Calculated properties

At the DFT-PBEsol level, Ba2In3Ge (R-3m) shows a single-crystal elastic constant C33 of 69.99 GPa, a single-crystal elastic constant C44 of 27.60 GPa, a Hill-averaged Poisson ratio of 0.230, a speed of sound (longitudinal, polycrystalline) of 3.388 km/s, a polycrystalline shear wave velocity of 2.007 km/s and a Debye temperature Θ$_D$ from the average sound velocity of 217.6 K. When unstrained PtMn (tetragonal, P4/mmm) is measured, the ordered moment is 4.3 μB (for Mn, 290 K). According to MVS, PtMn (P4/mmm) (+0.8% uniaxial strain along [001]) (remark: doubtful: the run may have ended in a false, metastable or unconverged electronic or spin state) has an electronic density of states near the Fermi level (within about 0.4 eV) of 0.338 states/eV per atom and a largest atomic spin magnetic moment of 4.111 μ_B. According to DFT-r2SCAN, Al6PAs4Sb (P3m1) has a directionally averaged hole effective mass (harmonic mean) of 0.298 m_e. According to DFT-r2SCAN, MgZnO$_2$ (P4/mmm) (+1.5% uniaxial strain along [110]) has a lattice constant a of 3.016 Å, a length of lattice vector c of 4.216 Å, a crystal density of 5.268 g/cm3, an average nearest-neighbor distance ⟨d$_{NN}$⟩ of 2.108 Å, a shortest O–neighbor distance in the first coordination shell of 2.108 Å and a longest O bond length in the first coordination shell of 2.154 Å. At the DFT-PBEsol level, Ra$_2$YBiO$_6$ (C2/m) (remark: doubtful) shows a directionally averaged hole effective mass (harmonic mean) of 1.483 m_e. At the DFT-PBEsol level, HfNbC2 (R-3m) (+3% biaxial strain in the (11-20) plane) (remark: doubtful: the average over energy may be far from the value at the Fermi level itself, and can even change the other way) shows an electronic density of states near the Fermi level (within about 0.2 eV) of 0.334 states/eV per atom. According to DD-RSH-CAM, SiBr4 (I-42m) has a computed band gap of 7.61 eV. At the r2SCAN-L level, BaAuAs (P6$_3$/mmc) shows a formation energy per atom of -1.03 eV/atom. Experiment gives KNbO3 (P4mm) a volume of 12.98 Å³/atom (diffraction). At the DFT-PBEsol level, rhombohedral perovskite KNbO$_3$ shows a volume of 12.8 Å3/atom. At the DFT-r2SCAN level, NaLiS (P4$_2$/mmc) shows an effective mass of electrons of 0.35 m_e. According to PET-OMat-S (machine-learned potential), GaAl$_2$P$_2$As (P3m1) (at 2 GPa) has a lattice thermal conductivity at room temperature, averaged over x, y and z of 39.76 W/mK, a κ$_{ph}$(300 K) perpendicular to the c axis of 43.67 W/mK, a κ$_{ph}$ ∥ c at room temperature of 31.96 W/mK and a directionally averaged lattice thermal conductivity at room temperature without isotope scattering of 40.33 W/mK. According to DFT-HSE06, NaICl$_2$ (C2/c) (+2% biaxial strain in the (001) plane) has a computed band gap of 2.67 eV. According to DFT-PBEsol, Cs$_2$H$_2$FBr$_3$ (Fmm2) has a volume of 31.2 Å3/atom. At the DFT-r2SCAN level, Nb$_8$CuAg$_3$ (I4mm) shows an electronic density of states near the Fermi level (within about 0.4 eV) of 0.787 states/eV per atom, a G$_H$ of 28.28 GPa, an aggregate Young's modulus Y (VRH) of 80.22 GPa, a maximum zone-centre phonon frequency ω$_{max}$ of the modelled cell of 236.6 cm-1, an energy of mixing ΔE$_{mix}$ (reference states: Nb$_2$Cu and Nb$_2$Ag, both in space group P4/nmm) of 13.62 meV per atom and a Hill-averaged Poisson ratio of 0.418. At the DFT (LDA) level, AlCu$_3$ (Cmmm) (on the lattice of NiCu3) shows an electronic density of states near the Fermi level (within about 0.2 eV) of 0.276 states/eV per atom and a mean carrier speed at the Fermi energy of 8.805 10⁵ m/s. According to DFT-HSE06, Cs$_2$SrMg$_2$S$_4$ (C2/m) (+0.8% biaxial strain in the (001) plane) has a lowest optical phonon frequency at Γ (imaginary shown as negative) of 34.88 cm-1.